Calculated properties

We ran DFT-HSE06 on Ba3NiO4 [R-3c] (+2% uniaxial strain along [0001]) and found that its max. atomic spin moment ms is 1.484 μB.
We ran DFT-PBEsol on NaLi2CrF6 [R-3] (on the lattice of NaLi2MoF6) and found that its max. atomic spin moment ms is 2.811 μB.
When monoclinic Ru4Ir3RhCo2 [C2, monoclinic] is calculated with DFT-PBEsol (remark: doubtful), the max. atomic spin moment ms is 0.580 μB.
We ran DSH on MgCr2O4 [Fd-3m] (remark: not the ground state) and found that its max. atomic spin moment ms is 2.960 μB. In the lab, it shows an ordered moment of 2.2 μB (spinel, for Cr).
When rhombohedral SrLa2RuO6 [R-3, rhombohedral] is calculated with DFT-HSE06, the max. atomic spin moment ms is 1.636 μB.
When H4NiO2I2 [Pmna] (at 2.5 GPa) is calculated with r2SCAN+rVV10, the max. atomic spin moment ms is 1.513 μB and the median optical excitation energy is 7.131 eV.
When trigonal Ba2PbMnO6 [P-3m1, trigonal] (spins parallel) is calculated with LDA+U, the max. atomic spin moment ms is 3.028 μB.
We ran WC on grattarolaite (Fe3PO7) [R3m, rhombohedral] (remark: not the ground state) and found that its max. atomic spin moment ms is 4.099 μB. Experiment gives it an ordered moment of 4.14 μB (rhombohedral, for Fe, neutron powder diffraction).
When OsCl4 [Cmmm] is calculated with rev-vdW-DF2, the max. atomic spin moment ms is 1.272 μB.
We ran optB86b-vdW on tetragonal MnPd5Bi [P4/mmm, tetragonal] (spins 120° spiral) and found that its max. atomic spin moment ms is 3.909 μB.
When tetragonal NaLi2CrO4 [I-42m, tetragonal] is calculated with DFT-r2SCAN, the max. atomic spin moment ms is 0.974 μB.
We ran PBEsol+SOC on trigonal MnRe2O8 (manganese(II) perrhenate) [P-3m1, trigonal] (remark: not the ground state) and found that its max. atomic spin moment ms is 4.350 μB and its maximum absolute local orbital moment is 0.017 μB.
When monoclinic LiCrS2 [C2/m, monoclinic] (at 3 GPa) is calculated with AM05, the max. atomic spin moment ms is 2.614 μB. In the lab, LiCrS2 (P-3m1) at ambient pressure shows an ordered moment of 2.26 μB (for Cr, powder neutron diffraction).
We ran DFT-PBEsol on cubic Mn3Se4 [Fd-3m, cubic] (remark: not the ground state) and found that its max. atomic spin moment ms is 3.678 μB, its Poisson's ratio (Voigt–Reuss–Hill average) is 0.339, its polycrystalline longitudinal sound velocity is 3.917 km/s, its transverse sound velocity vt of the polycrystalline aggregate is 1.935 km/s and its Debye temperature from elastic wave velocities is 241.8 K.
We ran DFT-HSE06 on InCrFCl2 [P4/mmm] (spins 120° spiral) and found that its max. atomic spin moment ms is 3.684 μB.
When La2NiHfO6 [R-3] is calculated with DFT-r2SCAN (remark: not the ground state), the max. atomic spin moment ms is 1.684 μB.